Calculated properties

## CuAgZnSnS4 in I-4
DFT (PBEsol) results
calculated VBM–CBM gap: 0.00 eV
expt.: CuAgZnSnS4 (I-4): band gap 1.57 eV (film, reflectance)

## WZrS2Se2 in P3m1, no. 156, (0001) biaxial strain, ε = -0.8%
GFN1-xTB (tight binding) results
remark: doubtful: it relaxed to a cell whose proportions differ from the given one's by over 8%
calculated VBM–CBM gap: 0.03 eV

## Ag2AlAsS4 in P1, no. 1, (001) biaxial strain, ε = +2.4%
r2SCAN meta-GGA results
calculated VBM–CBM gap: 1.34 eV

## Au2Cu in C2/m, no. 12
HISS results
calculated VBM–CBM gap: 0.00 eV

## CaAuAlSi2 in I-4m2, no. 119
HSE06 hybrid DFT results
calculated VBM–CBM gap: 0.00 eV

## Pd3MgCu2 in P-3m1, no. 164, same cell size and shape as Pd3AgCu2
HSE06 hybrid DFT results
calculated VBM–CBM gap: 0.00 eV

## Cr7Ge in Pm-3, no. 200
r2SCAN+SOC results
calculated VBM–CBM gap: 0.00 eV

## KCdI2Br in P4/mmm, no. 123
vdW-DF-cx results
calculated VBM–CBM gap: 0.00 eV

## MnTe in F-43m, no. 216
WC results
remark: not the ground state
calculated VBM–CBM gap: 0.00 eV
expt.: MnTe (zincblende, F-43m): band gap 3.2 eV (film, metastable, MBE-grown)

## MgCu2SiSeTe3 in Cm
HISS results
calculated VBM–CBM gap: 2.04 eV

## AlGeP in P3m1, no. 156, same cell size and shape as AlSiP
HSE06 hybrid DFT results
calculated VBM–CBM gap: 1.19 eV

## LaAlF6 in Fm-3m, no. 225
HSE06 hybrid DFT results
remark: doubtful: two programs disagree under PBEsol
calculated VBM–CBM gap: 9.29 eV

## Mg2ZnO3 in P4/nmm, no. 129, uniaxial [100] strain of +3%
ωB97X results
calculated VBM–CBM gap: 9.16 eV

## Ag2InGaTe4 in I-42m, no. 121
HSE06 hybrid DFT results
calculated VBM–CBM gap: 0.61 eV
expt.: AgGa0.5In0.5Te2 (alloy, I-42d): band gap 1.16 eV (film, 295 K, optical absorption edge)

## FeGaPb in F-43m
HSEsol results
remark: not the ground state
calculated VBM–CBM gap: 0.00 eV

## ZrTiNbN3 in P3m1, no. 156
revTPSS results
calculated VBM–CBM gap: 0.00 eV

## InAlCl6 in C2
r2SCAN+D3(BJ) results
calculated VBM–CBM gap: 4.39 eV

## InGaAl2N4 in R-3m, no. 166, P = 10 GPa
DD-RSH-CAM results
calculated VBM–CBM gap: 4.29 eV

## Mg2Cu3Sb in R-3m
HISS results
calculated VBM–CBM gap: 0.00 eV

## Fe7Mn in Im-3m, no. 229
WC results
calculated VBM–CBM gap: 0.00 eV

## WCoIr in Imm2, no. 44
HSE06 hybrid DFT results
remark: doubtful: it relaxed to a cell whose proportions differ from the given one's by over 8%
calculated VBM–CBM gap: 0.00 eV

## InAl2Se3 in C2/m, no. 12, same cell size and shape as InAl2Te3
HSE06+D3(BJ) results
calculated VBM–CBM gap: 1.80 eV

## Sr3CaMg2 in P4/mmm
HISS+SOC results
calculated VBM–CBM gap: 0.00 eV

## HgAlSeBr in Cm, no. 8
HSE06 hybrid DFT results
calculated VBM–CBM gap: 2.59 eV

## Sn3Pb2SeTe4 in C2/m, no. 12
HSE06 hybrid DFT results
calculated VBM–CBM gap: 0.43 eV

## BaGaTaO5 in C2/c, no. 15
DD-RSH-CAM results
calculated VBM–CBM gap: 6.50 eV

## SrGaB2O6 in R-3, no. 148, (0001) biaxial strain, ε = +1%
HSE06 hybrid DFT results
calculated VBM–CBM gap: 0.00 eV

## Fr2Rb4I5Br in C2/m, no. 12
DFT (PBEsol) results
calculated VBM–CBM gap: 3.64 eV

## Li2CaSiSe4 in I-4, no. 82
HSE06 hybrid DFT results
calculated VBM–CBM gap: 3.63 eV

## Ta2NbIr in Fm-3m
HSE12s results
calculated VBM–CBM gap: 0.00 eV

## Sr2ZnO2I2 in C2/m, no. 12
HSE06 hybrid DFT results
calculated VBM–CBM gap: 4.37 eV

## BaCd3Te4 in P4/mmm, no. 123
DFT (PBEsol) results
calculated VBM–CBM gap: 0.00 eV